## CoVP2O8 (P21/m)
PBE+U results
volume per atom: 12.0 Å³ per atom

## Sn$_{2}$OF$_{2}$ (C2/m), (001) plane strained biaxially by +1%
LDA results
volume per atom: 17.1 Å³ per atom
lab value: unstrained Sn2OF2 (C2/m): volume = 18.87 Å³/atom (diffraction)

## MnPtTe2 (Pmma), +2% uniaxial strain along [100]
PET-OMat-S (machine-learned potential) results
volume per atom: 22.3 Å³ per atom

## W3MoGeSi7 (I4mm), +1.5% biaxial strain in the (110) plane
SevenNet-0 (machine-learned potential) results
volume per atom: 14.0 Å³ per atom